Calculated properties

Within PET-OMat-S (machine-learned potential), Co3RuSi8 [R-3m] (remark: without LO-TO splitting) is found to have a highest phonon wavenumber at q = 0 (without LO–TO splitting) of 364 cm⁻¹.
Within rSCAN, HfPd2Te4Se2 [P3m1] is found to have a density of states N(E) averaged over approximately E_F ± 0.2 eV of 0.446 states/eV per atom.
ordered In0.375Al0.625N [P3m1] was studied in DFT-LDA (remark: doubtful: it includes the strain energy of another functional's geometry), where its formation energy equals -1.2 eV per atom.
Al2GaBN4 [Ama2] was studied in PBE+D3(BJ) (remark: doubtful: it includes the strain energy of another functional's geometry), where its energy relative to the I-4 ordering equals 5.429 meV/atom.
Ni5Pt4Fe2Mn [Pmm2] (-2% biaxial strain in the (100) plane) was studied in DFT-LDA, where its computed band gap equals 0.0 eV.
Pt4AgCuIn2 [P4/mmm] (-4.5% uniaxial strain along [110], other dimensions held) was studied in DFT (PBEsol), where its density of states N(E) averaged over approximately E_F ± 0.2 eV equals 0.231 states/eV per atom.
Within PW91, tausonite (TiSrO3) (at 1.5 GPa) is found to have a computed band gap of 1.8 eV. When TiSrO3 (Pm-3m) at ambient pressure is measured, the band gap is 3.2 eV (bulk).
Within DFT (PBE), CuPd3 [Cmmm] is found to have a density of states N(E) averaged over approximately E_F ± 0.2 eV of 1.158 states/eV per atom and an average band velocity magnitude at E_F of 3.183 10⁵ m/s.
Within PET-OMAD-S (machine-learned potential), ZnIn2Se4 [I-4] (-2% biaxial strain in the (001) plane) (remark: without LO-TO splitting) is found to have a highest phonon wavenumber at q = 0 (without LO–TO splitting) of 221 cm⁻¹.
Within hybrid DFT (HSE06), ZnSnGe2N4 [Cm] is found to have a computed smallest direct gap of 1.571 eV.
Within DFT (PBEsol), ordered Hf0.25Ti0.75O2 [Cmmm] (-0.75% biaxial strain in the (010) plane) is found to have a unit-cell parameter a of 6.502 angstrom, a cell length b of 6.608 angstrom, a unit-cell parameter c of 5.981 angstrom, a D_calc of 5.817 g cm⁻³, an average distance from each atom to its closest neighbor of 1.950 angstrom and a shortest center-to-vertex distance in the O coordination polyhedron of 1.924 angstrom.
Within GLLB-SC, tetragonal TiPbO3 [P4mm] (-1.5% uniaxial strain along [001]) is found to have a computed smallest direct gap of 3.670 eV.
CrNbTa2N4 [P3m1] (+1.2% biaxial strain in the (0001) plane) was studied in AM05 (remark: doubtful), where its volume equals 12 A^3/atom.
Within PET-MAD-S 1.6 (machine-learned potential), IrVSi2 [Pmc21] (-1% biaxial strain in the (001) plane) is found to have an energy relative to the unstrained structure of 2.014 meV/atom and an average in-plane stress (tensile positive) of -1.967 GPa.
NbFeSr2O6 [P4/mmm] was studied in DFT (r2SCAN), where its volume equals 13 A^3/atom.
Within DFT (PBE), matlockite-type BaFBr is found to have a wavenumber of the lowest-lying optical phonon at the Brillouin zone centre (negative if imaginary) of 69.88 cm⁻¹, a one-third of the trace of the high-frequency dielectric tensor of 3.205, a n_avg (long-wavelength limit, mean over directions) of 1.790 and an extraordinary minus ordinary refractive index of -0.025. In the lab, BaFBr (P4/nmm) shows a refractive index of 1.724 (powder, at 589 nm, along c, grain immersion in white light).